Calculated properties

With GGA-PBEsol, we obtain for the rhombohedral As1 Ga1 In1 N1 (11-20) surface in R3m (5.6 Å thick film) a valence band maximum below the vacuum level of 4.88 eV.
Calculations on the orthorhombic Be1 S2 Zn1 (010) surface in Pmn21 (14.5 Å thick film) with GGA-PBEsol yield a valence band maximum below the vacuum level of 5.98 eV.
With BLYP+D3, we obtain for the (100) surface of BaSr3Sb2O in I4mm (5.0 Å film) a valence band maximum below the vacuum level of 1.45 eV.
Calculations on the monoclinic Cl1 H2 Lu1 O2 (010) surface in P21/m (3.5 Å thick film) with r²SCAN yield a valence band maximum below the vacuum level of 6.97 eV.
Calculations on a sheet of gamma′-GaSe in R-3m (2 layers) with HSE06+D3 yield a valence band maximum below the vacuum level of 5.98 eV. Experiment gives GaSe (P-6m2) an ionisation energy of 5.4 eV (ultraviolet photoemission in ultrahigh vacuum).
With HSEsol, we obtain for the tetragonal plutonium oxybromide (100) surface in P4/nmm (8.1 Å thick film) a valence band maximum below the vacuum level of 4.88 eV.
Calculations on the cubic Ba1 K1 Sb1 (110) surface in F-43m (8.6 Å thick film) with GGA-PBEsol yield a valence band maximum below the vacuum level of 3.02 eV.
Calculations on the orthorhombic Ca1 N2 Ti1 (100) surface in Pmmn (5.4 Å thick film) with LDA yield a valence band maximum below the vacuum level of 3.95 eV.
Calculations on a nanosheet of Br2 S2 Zr1 with r²SCAN yield a valence band maximum below the vacuum level of 6.44 eV.
With r²SCAN+SOC, we obtain for the rhombohedral As2 In5 N2 P1 (11-20) surface in R3m (5.9 Å thick film) a valence band maximum below the vacuum level of 5.18 eV.
Calculations on the tetragonal Cd4 Mg1 O5 (110) surface in I4/mmm (6.9 Å thick film) with r²SCAN yield a valence band maximum below the vacuum level of 4.77 eV.
With r²SCAN, we obtain for a (11-20) slab of trigonal cesium hexafluoroplatinate(IV) in P-3m1 (12.4 Å thick film) a valence band maximum below the vacuum level of 6.40 eV.